Computed values

BaNi2V2O8 [R-3] | r²SCAN+U | critical temperature for antiferromagnetic order 30 K | mean-field critical temperature 89 K | ΘCW -96 K | total magnon bandwidth W_mag 23 meV | maximum spin-wave velocity 6.7 km/s | lowest magnon velocity 0.41 km/s [measured: Néel temperature 48 K (for Ni, of the Ni moments, on a single crystal)]
Ba12MgIn7 [R-3] | DFT-r2SCAN | net magnetic moment μ 0.15 μB per atom